Calculated properties

When CaB2C2 in No. 140 is calculated with HSE12, the computed smallest direct gap is 1.959 eV.
When the (010) surface of Zn5S3Se2 in Imm2 (9.7 Å film) is calculated with DFT-HSE06, the computed smallest direct gap is 3.085 eV.
When a (11-20)-oriented MgZn2SSe2 surface in No. 156 (8.0 Å slab) is calculated with optPBE-vdW, the computed smallest direct gap is 2.206 eV.
We ran HISS+SOC on BaSnNb2O8 in C2/m and found that its computed smallest direct gap is 7.006 eV.
When a (100)-oriented In2AlAs3 surface in No. 5 (18.9 Å slab) is calculated with SOGGA, the computed smallest direct gap is 0.752 eV.
We ran MS1 on a (001)-oriented TlHgCl3 surface in No. 62 (13.9 Å slab) and found that its computed smallest direct gap is 3.093 eV. Experimentally, bulk TlHgCl3 (Pnma) has a band gap of 2.74 eV (single crystal, 292 K, optical absorption edge).
We ran HSE12s on HgZnS2 in No. 33 and found that its computed smallest direct gap is 1.835 eV.
We ran DFT-r2SCAN on a (010) film of PbO2 (about 15 Å thick) and found that its computed smallest direct gap is 0.476 eV.
When a two-dimensional (2D) nanosheet of Si2Te2I in No. 2 (1L) is calculated with HSE12, the computed smallest direct gap is 2.895 eV.
When baryte (BaSO4) is calculated with DFT-HSE06, the computed smallest direct gap is 8.131 eV.
We ran sX-LDA on ScTaS4 in No. 10 and found that its computed smallest direct gap is 0.420 eV.
When NaAcPo2 in R-3m is calculated with DFT-r2SCAN, the computed smallest direct gap is 2.303 eV.
When CsZnInCl6 in No. 149 is calculated with HSEsol, the computed smallest direct gap is 5.090 eV.
When the (010) surface of TlTaSe3 in Pnma (7.2 Å film) is calculated with HSE12, the computed smallest direct gap is 2.637 eV.
We ran DFT-HSE06 on CaHOAt in No. 12 and found that its computed smallest direct gap is 3.625 eV.
We ran DFT-HSE06 on SrLa2S2F4 in No. 139 and found that its computed smallest direct gap is 2.716 eV.
We ran DFT (LDA) on a (100)-oriented KAg2VO4 surface in No. 121 (5.8 Å slab) and found that its computed smallest direct gap is 1.006 eV.
When a (100)-oriented Ag3PSe4 surface in No. 31 (7.8 Å slab) is calculated with HSE12, the computed smallest direct gap is 2.805 eV.
We ran HSE06+D3 on a sheet of PtSSe in Cm (1 layer) and found that its computed smallest direct gap is 2.203 eV.
When a (11-20)-oriented FrPbCO3F surface in No. 187 (10.8 Å slab) is calculated with r2SCAN+rVV10 (remark: doubtful: the cells may differ in a second way, such as a distortion that only some of them made, so their differences needn't come from the stated change), the computed smallest direct gap is 3.888 eV.
When stannite Cu2CdGeS4 is calculated with DFT-PBEsol, the computed smallest direct gap is 0.374 eV. Measurements on Cu2CdGeS4 (orthorhombic wurtzite-like, Pmn21) find a band gap of 2.05 eV (quoted from earlier experiment).
When Mg2ZnO3 in No. 65 is calculated with DFT-PBEsol, the computed smallest direct gap is 3.281 eV.
When a (110)-oriented NaRaIrH6 surface in No. 216 (5.6 Å slab) is calculated with DFT-HSE06, the computed smallest direct gap is 4.228 eV.
When the (11-20) surface of CdS in R3m (8.2 Å film) is calculated with DFT (LDA), the computed smallest direct gap is 1.670 eV. In experiments on bulk CdS (wurtzite, P63mc), the band gap is 2.42 eV (at Γ).